We ran PET-MAD-S 1.6 (machine-learned potential) on galena (lead sulfide) and found that its shear modulus (Hill average) is 27.56 GPa, its Young's modulus (Hill average) is 71.10 GPa, its elastic constant C11 is 130.4 GPa, its elastic constant C12 is 19.32 GPa, its elastic constant C44 is 16.53 GPa and its Poisson's ratio (Hill average) is 0.290. When it is measured, the shear modulus is 31.9 GPa (galena, 298 K, isotropic average), the Young's modulus is 70.2 GPa (300 K, ultrasonic pulse-echo), the C11 is 127 GPa (rock salt, 300 K), the C12 is 29.8 GPa (cubic), the C44 is 23 GPa (300 K) and the Poisson's ratio is 0.28 (300 K, ultrasonic pulse-echo).
We ran PBE on GeSi3 (Fmm2) (-1% biaxial strain in the (100) plane) and found that its energy relative to the unstrained cell is 2.294 meV/atom and its mean in-plane stress, positive in tension is -1.639 GPa.
We ran PW91 on zinc-blende GaAs (F-43m) (+1% biaxial strain in the (110) plane) (remark: doubtful: the gap is so narrow that the bands may be inverted) and found that its hole mass (harmonic mean over directions) is 0.047 m_e. In experiments on unstrained GaAs (zincblende, F-43m), the hole mass is 0.45 m_e.
When BaAlSiH (P3m1, trigonal) ((0001)-plane biaxial strain: -2.4%, cell clamped out of plane) is calculated with PBEsol, the energy relative to the unstrained cell is 13.20 meV/atom and the mean in-plane stress, positive in tension is -4.589 GPa.
When lead zirconate (Amm2, orthorhombic) is calculated with HSEsol, the calculated band gap is 3.61 eV.
When CoAl3 (P-6m2, hexagonal) is calculated with PBE, the magnetic moment is 0.09 μB per atom.
We ran PBEsol on LaNi3 (R-3m) (-1% uniaxial strain along [1-100]) and found that its volume is 14.6 Å³ per atom. When unstrained LaNi3 (R-3m) is measured, the volume is 15.56 Å³/atom (diffraction).
We ran PBEsol on Sn2SO5 (C2/m) and found that its electron effective mass is 0.58 electron masses.
We ran PBE on rock-salt InN (Fm-3m) and found that its density of states within about 0.2 eV of the Fermi level is 0.014 states/eV per atom, its shear modulus (Hill average) is 95.88 GPa, its Young's modulus (Hill average) is 240.1 GPa, its elastic constant C11 is 253.6 GPa, its elastic constant C12 is 115.0 GPa and its elastic constant C44 is 119.2 GPa.
When a free-standing 2D crystal of Ge2SSe (+2% in-plane uniaxial strain perpendicular to the shortest lattice vector) is calculated with LDA, the ionization energy is 4.50 eV.
We ran PBEsol on Zr5TiN6 (Pmmm, orthorhombic) (biaxial ε∥ = -1%, (001) plane) and found that its density of states within about 0.4 eV of the Fermi level is 0.340 states/eV per atom, its energy relative to the unstrained cell is 3.953 meV/atom and its mean in-plane stress, positive in tension is -5.577 GPa.
When Gd3CeO4 (Amm2, orthorhombic) (under 10 GPa) is calculated with PBE, the lattice constant a is 3.718 Å, the lattice constant b is 7.444 Å, the lattice constant c is 10.52 Å, the density is 7.710 g/cm³, the mean distance to the nearest neighbour is 2.271 Å and the shortest distance from Ce to its first shell of neighbours is 2.261 Å.
We ran GFN1-xTB (tight binding) on SnGeSi4N8 (Pm) (-1% biaxial strain in the (001) plane) and found that its volume is 11.6 Å³ per atom.
When a free-standing 2D crystal of SnSb2Se2Te2 (+1.6% uniaxial strain along the shortest lattice vector) is calculated with PBE (remark: doubtful), the ionization energy is 4.57 eV.
We ran PBEsol on Al3Ag (Pm-3m, cubic) and found that its bulk modulus is 91 GPa.
We ran PBE on PbSnCdSe3 (I4mm, tetragonal) (under 8 GPa) and found that its calculated band gap is 0.00 eV.
We ran LAK on Hf2Nb2TaC5 (R3m) and found that its density of states within about 0.2 eV of the Fermi level is 0.261 states/eV per atom.
We ran LDA on Sn2SeTe3 (P3m1, trigonal) (remark: doubtful: it includes the strain energy of another functional's geometry) and found that its formation energy is -0.08 eV per atom.
We ran WC on KLaNb2Se6 (P4/mmm, tetragonal) (remark: doubtful: it includes the strain energy of another functional's geometry) and found that its formation energy is -0.99 eV per atom.
When a sheet of MoSSe is calculated with LDA, the lowest optical phonon at the zone centre (negative if imaginary) is 162.4 cm⁻¹.
We ran PBEsol on RuIrCu6Al8 (Cmmm, orthorhombic) and found that its density of states within about 0.4 eV of the Fermi level is 0.297 states/eV per atom.
When Sn2Mo2S7Se (P3m1, trigonal) (under uniaxial strain of +0.5% in the [11-20] direction) is calculated with PBE+D3(BJ), the mean transverse strain is -0.123 %.
We ran SevenNet-l3i5 (machine-learned potential) on Sn2ZnO3 (P4/nmm, tetragonal) (remark: doubtful: it includes the strain energy of another functional's geometry) and found that its formation energy is -1.21 eV per atom.
We ran TASK on aluminum vanadate (I-4m2, tetragonal) and found that its calculated band gap is 0.98 eV.